First-principles data

We ran DFT-PBE on GeWO5 (space group Amm2) (remark: doubtful: it includes the strain energy of another functional's geometry) and found that its formation energy is -1.68 eV per atom.

We ran DFT-PBE on CdMg3O4 (space group P3m1) ([0001]–[11-20] shear strain: +3.6%) and found that its computed smallest direct gap is 1.206 eV.

We ran PET-MAD-S 1.6 (machine-learned potential) on indium antimonide (space group P4/mmm) (pressure: 0.5 GPa) (remark: without LO-TO splitting) and found that its highest zone-center phonon is 127 cm⁻¹. In the lab, InSb (F-43m) at ambient pressure shows a highest zone-centre phonon of 184.8 cm⁻¹.

When NaLiSe (space group P4/nmm) is calculated with DFT-PBEsol, the elastic Debye temperature is 308.4 K.

When Cd2HgSeTe2 (space group P3m1) is calculated with revPBE+D3(BJ) (remark: doubtful: the gap is so narrow that the bands may be inverted), the electron effective mass is 0.03 electron masses.

We ran DFT-PBEsol on NaSn2As2 (space group R-3m) and found that its volume is 25.5 Å³ per atom. Experiment gives it a volume of 25.55 Å³/atom (diffraction).

When NiSi2 (space group Fm-3m) (-4.5% uniaxial strain along [001]) is calculated with RPBE, the volume is 13.6 Å³ per atom. Measurements on unstrained NiSi2 (Fm-3m) find a volume of 13.17 Å³/atom (diffraction).

We ran PET-MAD-S 1.6+D3(BJ) (machine-learned potential) on InAlN2 (space group R3m) and found that its volume is 12.8 Å³ per atom.

We ran DFT-PBE on CsBrF (space group I4/mmm) (under biaxial strain of +1.5% in the (001) plane, other dimensions fixed) and found that its energy relative to the unstrained cell is 1.899 meV/atom and its mean in-plane stress, positive in tension is 0.638 GPa.

We ran MACE-MPA-0 (machine-learned potential) on MgZnO2 (space group P3m1) (+1.5% isotropic strain within the (0001) plane) and found that its lowest optical phonon at the zone centre (negative if imaginary) is 130.5 cm⁻¹.

When Cd4SSe2Te (space group P3m1) (under biaxial strain of +1.5% in the (0001) plane, other dimensions fixed) is calculated with DFT-r2SCAN, the mean distance to the nearest neighbour is 2.666 Å, the shortest distance from Se to its first shell of neighbours is 2.684 Å and the longest distance from Se to its first shell of neighbours is 2.697 Å.

When Cd4ZnSe5 (space group Imm2) is calculated with DFT-PBE, the hole mass (harmonic mean over directions) is 0.159 m_e, the shear modulus (Hill average) is 16.81 GPa and the Young's modulus (Hill average) is 45.02 GPa.

When GST124 (space group R-3m) ([1-100] axis strained uniaxially by -1%) is calculated with DFT-PBEsol, the volume is 28.8 Å³ per atom.

We ran revPBE on WAs (space group I41md) and found that its density of states within about 0.2 eV of the Fermi level is 0.611 states/eV per atom and its mean Fermi velocity is 4.209 10⁵ m/s.

When Ta2WTiO8 (space group Pm) (lattice fixed to that of V2WTiO8) is calculated with revTPSS, the density of states within about 0.4 eV of the Fermi level is 0.448 states/eV per atom.

We ran DFT (LDA) on rock-salt aluminum arsenide and found that its volume is 17.7 Å³ per atom. Experiment gives AlAs (F-43m) a volume of 22.67 Å³/atom (diffraction).